DFT-r2SCAN gives Fe4Pt3Mn (Pmmm) a net magnetic moment of 2.2 μB per atom. DFT (LDA) predicts that Mn2Cu9Sb (P4/mmm) has a net magnetic moment of 0.7 μB per atom. BLYP gives BaCa2CuSi2O8 (P-3m1) (remark: doubtful: the run may have ended in a false, metastable or unconverged electronic or spin state) a net magnetic moment of 0.0 μB per atom. optB88-vdW gives CsFe2P2 (I4/mmm) (lattice fixed to that of CsFe2As2) (remark: doubtful) a net magnetic moment of 0.0 μB per atom. MS2 predicts that CoSn (Pm-3m) (on the lattice of CoAl) (remark: doubtful) has a net magnetic moment of 0.3 μB per atom. DFT-HSE06 predicts that Ca2V3O8 (C2/m) (-0.75% (001) biaxial strain) has a net magnetic moment of 0.2 μB per atom. LAK predicts that Mn2NiMg3 (P4/mmm) (lattice fixed to that of Mn2NiAl3) has a net magnetic moment of 1.1 μB per atom. DFT-HSE06 gives InSnCrCl6 (P3) (+1.5% shear strain between [1-100] and [11-20]) a net magnetic moment of 0.3 μB per atom. DFT-HSE06 gives hcp Co (P63/mmc) (parallel spin configuration) a net magnetic moment of 1.8 μB per atom. Experimentally, Co (hcp, P63/mmc) has a saturation moment per atom of 1.71 μB. HSE12 predicts that PuZn2 (Fd-3m) has a net magnetic moment of 1.9 μB per atom. HISS predicts that Co4Pt5Cu (P4/mmm) (+1% (001) biaxial strain) has a net magnetic moment of 1.0 μB per atom. DFT-PBEsol predicts that Co7CuNi2 (P3m1) has a net magnetic moment of 1.2 μB per atom. DFT-r2SCAN gives CrV2CN2 (Fmmm) (+0.5% biaxial strain in the (001) plane) (remark: doubtful) a net magnetic moment of 0.0 μB per atom. DFT (LDA) predicts that FePtSi (P63/mmc) (lattice fixed to that of FeNiSi) has a net magnetic moment of 0.0 μB per atom. TASK gives Fe3ZnCd2 (P4/mmm) a net magnetic moment of 1.4 μB per atom. DFT (LDA) gives fct CoPt (+4.5% (001) biaxial strain) a net magnetic moment of 1.1 μB per atom. In experiments on unstrained CoPt (P4/mmm), the net moment is 1.2 μB/atom. DFT-HSE06 gives TiMn2Se6 (P-3m1) a net magnetic moment of 0.7 μB per atom. MS1 predicts that VInSbF6 (P3) (magnetic ordering: UUD) has a net magnetic moment of 0.1 μB per atom. DFT-PBEsol gives YCo5 (P6/mmm) (+1% uniaxial strain along [11-20]) a net magnetic moment of 1.1 μB per atom. Measurements on unstrained YCo5 (CaCu5 type hexagonal, P6/mmm) find a saturation moment per atom of 1.402 μB (single crystal, 4 K, SQUID magnetometry). AM05 predicts that CoNi2Zn (P4/mmm) has a net magnetic moment of 0.6 μB per atom. AM05 gives Rb2CoF6 (Fm-3m) a net magnetic moment of 0.1 μB per atom. DFT (LDA) predicts that Fe3RuNi8 (C2/m) has a net magnetic moment of 1.1 μB per atom. PBEsol+SOC predicts that Eu2GeN2O2 (P-3m1) has a net magnetic moment of 1.7 μB per atom. MVS gives SO4 (C2/c) a net magnetic moment of 0.4 μB per atom. DFT-HSE06 predicts that γ′-Ni3Al (+1% (001) biaxial strain) has a net magnetic moment of 0.3 μB per atom. In experiments on unstrained Ni3Al (L12, Pm-3m), the saturation moment per atom is 0.0575 μB. DFT (LDA) predicts that Li2PbMnCl6 (P-1) (magnetic ordering: UUD) has a net magnetic moment of 0.2 μB per atom. DFT-r2SCAN predicts that MoCo7 (P-6m2) (remark: doubtful) has a net magnetic moment of 1.2 μB per atom. DFT-r2SCAN predicts that MnP (Pnma) has a net magnetic moment of 0.8 μB per atom. Experiment gives it a saturation moment per atom of 0.645 μB (MnP type, in a saturating field, ferromagnetic state; metamagnetic below 50 K). WC predicts that VPd6In (P4/mmm) has a net magnetic moment of 0.1 μB per atom. WC predicts that LuPt2Ni (P4/mmm) has a net magnetic moment of 0.1 μB per atom. TM predicts that Y2Mo2O7 pyrochlore (under 5 GPa) has a net magnetic moment of 0.4 μB per atom. HSE12 predicts that Co6PdGe4 (P3m1) has a net magnetic moment of 0.9 μB per atom.